Mg$_2$Zn$_3$Se$_3$S$_2$ in Cm, monoclinic by MACE-MPA-0+D3(BJ) (machine-learned potential) → volume 22.7 Å^3/atom
Cd$_3$S$_2$Te in P3m1, trigonal by optB88-vdW+U → volume 28.9 Å^3/atom
Ga2GeSe in I-42d by PBEsol → volume 23.6 Å^3/atom
GeC in P$\bar{6}$m2, hexagonal, -1% biaxial strain in the (0001) plane by CHGNet 0.3.0 (machine-learned potential) → volume 12.5 Å^3/atom
PdCu$_3$ in P6$_3$/mmc, hexagonal by LDA → volume 11.8 Å^3/atom [measured: PdCu3 (P4/mmm): volume = 12.50 Å³/atom (diffraction)]
K2Cd2OSe2 in C2/m, -3% biaxial strain in the (010) plane by PBEsol → volume 23.7 Å^3/atom
rock-salt CaO, -0.8% uniaxial strain along [110] by PET-OMat-S (machine-learned potential) → volume 14.1 Å^3/atom [measured: unstrained CaO (Fm-3m): volume = 13.94 Å³/atom (298 K, diffraction)]
Sr2Pt2Cd in Immm by PBEsol → volume 24.1 Å^3/atom [measured: volume = 24.86 Å³/atom (293 K, diffraction)]
FePtCoNi5 in P4/mmm by PBEsol → volume 11.2 Å^3/atom
Fr$_2$Tl$_2$I$_3$Br in Pm, monoclinic, -2% uniaxial strain along [001] by HSE06 → volume 51.0 Å^3/atom
Y$_3$Sb$_2$Se in C2/m, monoclinic by HSE12s → volume 27.7 Å^3/atom
TaAgAl in Imma, orthorhombic by PET-OMat-S (machine-learned potential) → volume 16.6 Å^3/atom
alpha-ZnP$_2$ in P4$_3$2$_1$2, tetragonal, -1.5% uniaxial strain along [001] by PET-OMat-S (machine-learned potential) → volume 20.1 Å^3/atom [measured: unstrained ZnP2 (P41212): volume = 19.99 Å³/atom (diffraction)]
Mg$_2$PbSnTe$_4$ in Pmm2, orthorhombic by r2SCAN → volume 30.3 Å^3/atom
Mo3S2Se4 in P-3m1 by rev-vdW-DF2 → volume 19.4 Å^3/atom
ZnN in F$\bar{4}$3m, cubic by PET-OMAD-S (machine-learned potential) → volume 11.5 Å^3/atom
LaInGaAl2 in Cmcm by PBEsol → volume 21.8 Å^3/atom
NaBeAs in P$\bar{6}$m2, hexagonal by PET-MAD-S 1.6 (machine-learned potential) → volume 19.0 Å^3/atom [measured: NaBeAs (P63/mmc): volume = 18.85 Å³/atom (diffraction)]
BeCu$_2$SnSe$_3$S in P1, triclinic by PBEsol → volume 20.3 Å^3/atom
wurtzite CdSe in P63mc, -0.75% uniaxial strain along [11-20] by MS-B86bl → volume 29.4 Å^3/atom [measured: unstrained CdSe (P63mc): volume = 28.05 Å³/atom (diffraction)]
211 MAX phase Ta$_2$AlC by r2SCAN → volume 14.3 Å^3/atom
YTi2N3 in I4/mmm by HSE06 → volume 11.1 Å^3/atom
CaSe$_2$ in I4/mcm, tetragonal by PBEsol → volume 23.6 Å^3/atom
BaAg$_2$Se$_2$ in I4$_1$/amd, tetragonal by vdW-DF-cx → volume 28.3 Å^3/atom
r-BS by r2SCAN+rVV10 → volume 13.7 Å^3/atom
CdBiS$_2$Br in C2/m, monoclinic by r2SCAN → volume 25.4 Å^3/atom [measured: volume = 24.94 Å³/atom (293 K, diffraction)]
MgYNO in Pmc2$_1$, orthorhombic by BEEF-vdW → volume 14.8 Å^3/atom
MgZnCd2S3Se in Cm by BEEF-vdW → volume 25.0 Å^3/atom
Cs$_2$PbBrI$_3$ in Immm, orthorhombic, +0.8% biaxial strain in the (001) plane by SevenNet-l3i5+D3(BJ) (machine-learned potential) → volume 51.2 Å^3/atom
HfTiGe2C4 in P3m1 by PBEsol → volume 13.2 Å^3/atom
Sn$_2$PbSi$_5$ in P$\bar{4}$2m, tetragonal, -2.25% uniaxial strain along [001] by PET-MAD-S 1.6 (machine-learned potential) → volume 25.8 Å^3/atom
FrLiCuPo$_2$ in I$\bar{4}$m2, tetragonal by HSE06 → volume 32.9 Å^3/atom